DFT results

(NH₄)₂CdW₆(S₂)₆S₂Cl₁₂ [R-3]; HSE06+D3; calculated lowest direct bandgap 2.53 eV; crystallographic density Dx 4.06 g/cm3
Ba₂Sc₂(B₂O₅)(BO₃)₂ [P2₁/c]; HSE06 hybrid DFT; calculated lowest direct bandgap 6.07 eV
wurtzite BeS; HSE06+D3; calculated lowest direct bandgap 6.25 eV; crystallographic density Dx 2.47 g/cm3; decomposition energy (negative if stable) 8 meV atom⁻¹ [measured: BeS (cubic, F-43m): density = 2.36 g/cm³ (298 K)]
beta-GaS [P6₃/mmc]; rev-vdW-DF2; calculated lowest direct bandgap 1.49 eV [measured: smallest direct gap = 3.05 eV (hexagonal)]
Ba2InSb2F [P42/mcm]; HSE06 hybrid DFT; calculated lowest direct bandgap 1.62 eV; calculated fundamental gap including spin–orbit effects 1.28 eV
Ni(BF₄)F₂ [C2/m]; HSE06 hybrid DFT; calculated lowest direct bandgap 1.02 eV
GeO₂ [Pbcn]; r2SCAN meta-GGA; calculated lowest direct bandgap 2.92 eV [measured: GeO2 (rutile, P42/mnm): band gap = 4.68 eV (10 K, optical absorption)]
zinc aluminum tin nitride (Zn₃Al₂Sn₃N₈) [Pc]; HSE06 hybrid DFT; calculated lowest direct bandgap 1.95 eV
KNaTlGaF₆ [P4₂/mmc]; r2SCAN meta-GGA; calculated lowest direct bandgap 5.82 eV
A-type Y₂O₃; HSE06 hybrid DFT; calculated lowest direct bandgap 6.03 eV [measured: Y2O3 (cubic, Ia-3): band gap = 5.6 eV]
Hf₃GeO₈ [P-43m]; HSE06 hybrid DFT; calculated lowest direct bandgap 6.13 eV; calculated fundamental gap including spin–orbit effects 6.10 eV
zinc beryllium telluride (ZnBe₃Te₄) [I-42m]; HSE06 hybrid DFT; calculated lowest direct bandgap 2.73 eV; calculated fundamental gap including spin–orbit effects 2.42 eV
lithium nickel aluminum bromide (LiNiAlBr₆) [P312]; HSE06 hybrid DFT; calculated lowest direct bandgap 3.71 eV; calculated fundamental gap including spin–orbit effects 3.51 eV
cobalt oxide (Co₅O₈) [P-3m1]; r²SCAN+U+rVV10; calculated lowest direct bandgap 0.94 eV
TlIn3(OH)8F4 [P-1]; HSE06+D3; calculated lowest direct bandgap 3.65 eV; calculated fundamental gap including spin–orbit effects 3.63 eV; crystallographic density Dx 4.96 g/cm3; decomposition energy (negative if stable) 8 meV atom⁻¹
ZnBe4Se4S [P21]; r²SCAN+rVV10; calculated lowest direct bandgap 3.86 eV